## Ru2Al (P-3m1)
DFT (LDA) results
remark: not the ground state
total magnetic moment per atom: 0.29 μ_B/atom

## χ-WCo3, +3% (10-10) biaxial strain
DFT (PBEsol) results
total magnetic moment per atom: 0.21 μ_B/atom

## Mn2GeS4 (I-42m), on the lattice of Mn2GeSe4
DFT (LDA) results
total magnetic moment per atom: 0.00 μ_B/atom

## TiAg (Pmma), +1.2% (010) biaxial strain
LAK results
total magnetic moment per atom: 0.68 μ_B/atom

## cubic BaFeO3 (Pm-3m), at 6 gigapascals
OFR2 results
total magnetic moment per atom: 0.70 μ_B/atom
measured: BaFeO3 (cubic perovskite, Pm-3m) at ambient pressure: saturation moment per atom = 0.7 μB (powder, in a saturating field, magnetisation)

## MnNi3Ga2 (P-3m1), +0.75% (0001) biaxial strain
PBEsol+SOC results
total magnetic moment per atom: 0.66 μ_B/atom

## CoNiAgAl (Pmm2)
PBEsol+SOC results
total magnetic moment per atom: 0.32 μ_B/atom

## Al6MoWCo4 (I4/mmm)
hybrid DFT (HSE06) results
total magnetic moment per atom: 0.25 μ_B/atom

## Fe2RuIn3 (P4/mmm)
HSEsol results
remark: doubtful: the cell isn't fully relaxed
total magnetic moment per atom: 0.98 μ_B/atom

## CuZn2As2O8 (P-1)
DFT (r2SCAN) results
total magnetic moment per atom: 0.08 μ_B/atom

## WTi3N4 (Pmm2)
DFT (r2SCAN) results
total magnetic moment per atom: 0.24 μ_B/atom

## AlCo2Ni (P4/mmm)
DFT (PBEsol) results
total magnetic moment per atom: 0.70 μ_B/atom

## Li3Ru (P63/mmc)
DFT (LDA) results
total magnetic moment per atom: 0.00 μ_B/atom

## Fr2MoCuI6 (Fm-3m)
EV93 results
remark: not the ground state
total magnetic moment per atom: 0.30 μ_B/atom

## SrNi2F6 (P-31m)
DFT (LDA) results
total magnetic moment per atom: 0.44 μ_B/atom

## Sc3FeRh2 (P4/mmm)
WC results
total magnetic moment per atom: 0.02 μ_B/atom